Simulation summary

Crystal; Symmetry; System; Theory; Remark; Result; experimental value
Hf2GeSiO8; C2/m; -; SevenNet-0 (machine-learned potential); -; bulk modulus 227 GPa; -
BN; -; two-dimensional (2D) nanosheet, strained +3% along both in-plane axes; MACE-MPA-0 (machine-learned potential); -; "energy relative to the unstrained cell 37.53 meV/atom; mean in-plane stress, positive in tension 6.888 N/m"; -
WMo3N4; P63mc; at 5 GPa; DFT (PBEsol); -; density of states within about 0.4 eV of the Fermi level 0.396 states/eV per atom; -
HfPtSi; Pnma; +1.5% uniaxial strain along [001]; DFT (PBEsol); -; "lattice constant a 6.511 Å; lattice constant b 3.854 Å; lattice constant c 7.624 Å; density 13.95 g/cm³; mean distance to the nearest neighbour 2.562 Å; shortest distance from Si to its first shell of neighbours 2.482 Å"; HfPtSi (Pnma): a = 6.55, b = 3.881, c = 7.505 Å (quoted from experiment, on the paper's own axes)
rhombohedral LaAlO3; R-3c; +2% biaxial strain in the (0001) plane; r2SCAN0; -; calculated smallest direct gap 6.740 eV; unstrained LaAlO3 (perovskite, R-3c): band gap 5.6 eV
Al4P2AsSb; Cm, no. 8; -; PET-OMAD-S (machine-learned potential); without LO-TO splitting; top optical phonon 423 cm⁻¹; -
YTiS3; Pm-3m; -; DFT (PBE); doubtful; density of states within about 0.2 eV of the Fermi level 0.379 states/eV per atom; -
Bi3ZnN; Pm-3m, no. 221; -; RPBE; -; density of states within about 0.2 eV of the Fermi level 0.531 states/eV per atom; -